AgAl$_{3}$As$_{2}$Te$_{2}$ (P$\bar{4}$m2), -0.8% isotropic strain within the (100) plane
functional: DD-RSH-CAM
computed band gap: 1.65 eV

Zn2SbTe (P-6m2)
functional: MACE-MPA-0 (machine-learned potential)
elastic stiffness constant C$_{44}$: 5.66 GPa
Poisson's ratio (Hill): 0.441
polycrystalline P-wave velocity: 2.833 km/s
aggregate shear-wave velocity V$_{S}$: 0.918 km/s
elastic-constant Debye temperature T$_{D}$: 108.2 K

SrCaLa4In2N2 (I4/mmm), +3.6% uniaxial strain along [110], other dimensions held
functional: r2SCAN+SOC
computed band gap: 0.00 eV

Ti$_{4}$NbCo (P4/mmm)
functional: HSE06
magnetic moment: 0.16 μB/atom

ordered Cs$_{2}$AuP$_{0.5}$As$_{0.5}$ (Amm2)
functional: rMS-RPBEl
volume: 39.6 A^3/atom

TaOsRh$_{2}$ (P4/mmm)
functional: r2SCAN
formation energy: -0.46 eV atom⁻¹

B3 BeSe
functional: rev-vdW-DF2
volume: 17.2 A^3/atom

ordered CuIn$_{0.5}$Ga$_{0.5}$Te$_{2}$ (I$\bar{4}$)
functional: r2SCAN0
computed band gap: 2.35 eV
experiment: CuIn0.5Ga0.5Te2 (alloy, I-42d): band gap 1.27 eV (film, optical absorption)

LaBiAl2O6 (Imm2), -1.5% uniaxial strain along [100]
functional: PBEsol
remark: doubtful: this method may have relaxed the cell to another structure than the given one
lowest optical phonon frequency at Γ (imaginary shown as negative): 41.18 1/cm

2H-CuAlO2 (P63/mmc), -0.8% biaxial strain in the (10-10) plane
functional: PBEsol+DMFT
maximum PM-phase persistent d-shell moment: 0.003 μ_B
largest instantaneous d-shell magnetic moment: 0.370 μ_B

W (P6/mmm)
functional: LDA
remark: without LO-TO splitting
highest optical phonon frequency at Γ: 170 1/cm

Al6P2AsSb3 (P3m1), +1.5% biaxial strain in the (11-20) plane
functional: PBEsol
remark: without LO-TO splitting
highest optical phonon frequency at Γ: 418 1/cm